First-principles data

Formula  Symmetry  System  Theory  Remark  Result  expt.
BaPtBi  P$\bar{6}$m2  at 2 GPa  PBEsol  doubtful  length of lattice vector c 4.579 angstrom  -
V$_2$Fe$_8$Co$_{13}$B$_6$  Fm$\bar{3}$m  -  PBE  -  maximum local spin moment 1.710 μ_B  -
HgBe3S4  Pm  at 4.5 GPa  PBEsol  -  calculated energy band gap 1.67 eV  -
HgMn$_3$Te$_4$  P$\bar{3}$m1  -  PBEsol  -  magnetic moment 1.31 μ_B/atom  -
Hf$_2$SSe$_3$  P3m1  +2% biaxial strain in the (0001) plane  PBE+D3(BJ)  -  E$_{strained}$ − E$_{unstrained}$ 8.184 meV per atom; ⟨σ$_∥$⟩ (tension positive) 2.753 GPa  -
Pd$_3$Ni$_3$Si$_2$  Pmmm  -  BLYP  -  V/N 13.5 Å^3/atom  -
Li$_2$Cd$_2$NAs  R3m  -  PBE  doubtful: it includes the strain energy of another functional's geometry  formation energy per atom -0.13 eV atom⁻¹  -
PbSnBi$_2$  R3m  at 2 GPa  LDA  -  DOS near E$_F$ (about ±0.2 eV) 0.510 states/eV per atom; mean Fermi speed 10.21 10⁵ m/s  -
CdZnS$_2$  P$\bar{4}$m2  -  PBE  -  formation energy per atom -0.73 eV atom⁻¹  -
Cd$_2$Zn$_6$S$_7$Se  P3m1  -1.6% biaxial strain in the (0001) plane  PBEsol  -  V/N 20.4 Å^3/atom  -
lead metagermanate  Pm$\bar{3}$m  +2% uniaxial strain along [001]  HSE06  -  calculated energy band gap 0.76 eV  PbGeO3 (phase not stated): optical gap = 3.94 eV (powder, nanostructure, flower-like microstructures of nanorods 100-300 nm wide, optical absorption edge)
VSnS3Se  P3m1  -3.6% uniaxial strain along [1-100]  LDA  -  DOS near E$_F$ (about ±0.2 eV) 0.377 states/eV per atom; spin polarization near the Fermi level 69.03 %; maximum local spin moment 1.075 μ_B  -
TaCuS$_2$  P6$_3$mc  +3% biaxial strain in the (0001) plane  r²SCAN  doubtful  DOS near E$_F$ (about ±0.2 eV) 0.029 states/eV per atom  -
YLaSiGeO$_7$  P1  +2.4% biaxial strain in the (010) plane  r²SCAN  -  m$_e$* 0.51 mₑ  -
wurtzite beryllium monoxide  -  +1.6% uniaxial strain along [0001]  PET-OMAD-S+D3(BJ) (machine-learned potential)  -  V/N 6.8 Å^3/atom  unstrained BeO (P63mc): volume = 6.90 Å³/atom (diffraction)
LaMnPS  P4/nmm  at 12 GPa  PW91  -  magnetic moment 0.42 μ_B/atom  -
Cs$_2$LiLuCl$_6$  Fm$\bar{3}$m  -  vdW-DF-C09  -  V/N 27.1 Å^3/atom  -
niobium monophosphide  I4$_1$md  -0.5% biaxial strain in the (001) plane  PBEsol  without LO-TO splitting  top zone-centre optical mode 390 cm⁻¹  unstrained NbP (I41md): highest zone-centre phonon = 391 cm⁻¹ (single crystal, Raman at room temperature)
RuWO$_5$  I4mm  -  r²SCAN  -  DOS near E$_F$ (about ±0.4 eV) 0.390 states/eV per atom; spin polarization near the Fermi level -31.41 %; maximum local spin moment 0.740 μ_B  -
monoclinic disodium carbonate  -  +1.2% biaxial strain in the (100) plane  r²SCAN  -  m$_e$* 0.61 mₑ  -
Ge$_2$SiN$_4$  P2$_1$/m  -1.6% biaxial strain in the (010) plane  PBE  -  unit cell dimension a 7.842 angstrom; b-axis lattice constant 3.081 angstrom; length of lattice vector c 7.871 angstrom; ρ 4.604 g/cm3; average nearest-neighbor distance ⟨d$_{NN}$⟩ 1.782 angstrom; min. Ge–1NN distance 1.837 angstrom  -
LaNiSi  I41md  -1.5% biaxial strain in the (001) plane  PBEsol  -  DOS near E$_F$ (about ±0.2 eV) 0.737 states/eV per atom; E$_{strained}$ − E$_{unstrained}$ 4.462 meV per atom; ⟨σ$_∥$⟩ (tension positive) -2.344 GPa  -
SrSnTe$_3$  P6$_3$/mmc  -  LDA  -  calculated energy band gap 0.00 eV  -
AgNaCl$_2$  R$\bar{3}$m  -  PBEsol  -  lowest zone-centre optic mode frequency (negative when imaginary) 86.29 cm⁻¹; average high-frequency dielectric constant 3.572; directionally averaged long-wavelength refractive index 1.890; linear birefringence (e-ray index minus o-ray index) -0.080  -
zinc blende aluminum monophosphide  F$\bar{4}$3m  +1.6% biaxial strain in the (111) plane  GFN1-xTB (tight binding)  -  V/N 22.0 Å^3/atom  -
GeSi$_3$O$_8$  P3  -0.8% uniaxial strain along [0001]  rigid-ion Morse (force field)  -  E$_{strained}$ − E$_{unstrained}$ 0.639 meV per atom; stress along the uniaxial loading direction (positive for tension) -1.460 GPa  -
seifertite (silicon(IV) oxide)  -  -  CHGNet 0.3.0+D3(BJ) (machine-learned potential)  -  V/N 7.7 Å^3/atom  SiO2 (P3221): volume = 12.56 Å³/atom (diffraction)
L10 PdHg  -  +4.5% biaxial strain in the (001) plane, other dimensions held  WC  -  DOS near E$_F$ (about ±0.2 eV) 0.373 states/eV per atom; mean Fermi speed 7.658 10⁵ m/s; E$_{strained}$ − E$_{unstrained}$ 55.94 meV per atom; ⟨σ$_∥$⟩ (tension positive) 10.11 GPa  -
cubic barium metatitanate  -  -1.2% uniaxial strain along [111]  PBEsol  -  calculated energy band gap 1.77 eV  unstrained BaTiO3 (Pm-3m): band gap = 3.41 eV (thermal gap from high-temperature equilibrium conductivity (above 600 C), conductivity minimum vs PO2)
lanthanum cobaltate  Imma  -4.5% biaxial strain in the (010) plane  PBEsol  -  magnetic moment 0.19 μ_B/atom  LaCoO3 (perovskite, pseudocubic): saturation moment per atom = 0.7 μB (10 K, per Co, at 25 kOe in plane; epitaxial film, tensile-strained on SrTiO3/Si(100), SQUID magnetometry)
2H-metallic silver  -  -  PBE+SOC  -  DOS near E$_F$ (about ±0.2 eV) 0.283 states/eV per atom; mean Fermi speed 13.41 10⁵ m/s  -
WPtS$_4$  P2/m  -  LDA  -  formation energy per atom -0.62 eV atom⁻¹  -